compound & symmetry & case & theory & remark & result & expt. \\
\hline
CdCsSmTe3 & Cmcm, no. 63 & - & DD-r2SCANH & 4f levels left out & computed energy gap 2.6 eV & - \\
NaTl & Cmcm & - & r2SCAN, for the best-conducting or the mean polarisation & - & ħω_p of the lowest plasmon (most conductive polarisation or polarisation average) 9.54 eV & - \\
A-Nd2O3 & - & - & hybrid DFT (HSE06) & 4f levels left out & computed energy gap 5.3 eV & band gap 4.8 eV (optical spectra) \\
CrO4Y & I4_1/amd, no. 141 & (100)-oriented surface & DFT (r2SCAN) & - & surface formation energy 0.6 J/m^2 & - \\
ordered Mg0.5Cd0.5GeP2 & I-4, no. 82 & - & HSEsol & - & static k value 11 & - \\
LiPrSb & P4/nmm, no. 129 & - & DFT (r2SCAN) & - & heat of formation -1.0 eV/atom & - \\
N8Ti3Y5 & R-3m, no. 166 & - & DFT (r2SCAN) & - & D_calc 5.84 g cm⁻³; energy relative to competing phases 144 meV/atom; atomization energy per atom 6.37 eV/atom; Fermi-level density of states 0.29 per eV per atom & - \\
Sc6Sn2O & Fm-3m & - & DFT (r2SCAN) & - & site magnetic moment (max.) 0.34 μB; J_s 0.29 T; abs(P(E_F)) 23 %; lowest energy among non-FM spin configurations, referenced to FM 11 meV per magnetic atom & - \\
sillenite Bi12O20Ti & - & - & r2SCANh & without LO-TO splitting & ω_max(Γ) 733 cm⁻¹ & - \\
Au4CaPd2 & I4/mmm, no. 139 & - & DFT (r2SCAN) & - & computed energy gap 0.0 eV & - \\
thortveitite-type In2Ge2O7 & C2/m & - & r2SCAN+rVV10 & - & elastic shear modulus 54 GPa; Young modulus 144 GPa & - \\
CaHfPt2 & Fm-3m, no. 225 & - & DFT (r2SCAN) & - & D_calc 13.34 g cm⁻³; energy relative to competing phases 175 meV/atom; atomization energy per atom 5.89 eV/atom; Fermi-level density of states 0.50 per eV per atom & - \\